DFT results

(100) monoclinic CaBa₂B₂O₆ surface (C2/m, monoclinic), film thickness 12.6 Å / HSE06@PBE / theoretical smallest direct gap 4.489 eV
monoclinic Ga₂InN₃ (Cm, monoclinic) / HSE06@PBE / theoretical band gap 1.8 eV
trigonal ZrHfSe₃Te (P3m1, trigonal), antimony at the tellurium position, substitution level 1/4 / r²SCAN+D3(BJ) / lattice constant a 3.790 Å / lattice constant c 12.74 Å / mean distance from the doped site to its 3 nearest neighbours 2.936 Å / change in volume per atom -0.762 %
trigonal Sc₂YN₃ (P3̄m1, trigonal) / LDA (remark: doubtful: it includes the strain energy of another functional's geometry) / energy of formation -2.3 eV/atom
lautite (CuAsS) (Pnma), (001) surface, 10.7 Å film / PBEsol / work function 4.9 eV
InGaN2 (P3m1), under +2.4% of biaxial strain in the (0001) plane (on the ordered crystal's own axes) / PBE0 / theoretical widest gap near the Fermi level 2.079 eV / theoretical gap between filled and empty levels 2.079 eV; vs experiment: In0.5Ga0.5N (alloy, wurtzite, P63mc): band gap = 1.75 eV (film, 295 K, optical absorption)
NiSi2 (Fm-3m), Cu substituting for Ni, 12.5% Cu / PBEsol / lattice constant a 5.421 Å / mean distance from the doped site to its 8 nearest neighbours 2.387 Å / change in volume per atom 1.653 %
(111) cubic Mn₃Ge surface (Pm3̄m, cubic), film thickness 6.2 Å / PBEsol (remark: doubtful) / net moment 1.3 μB/atom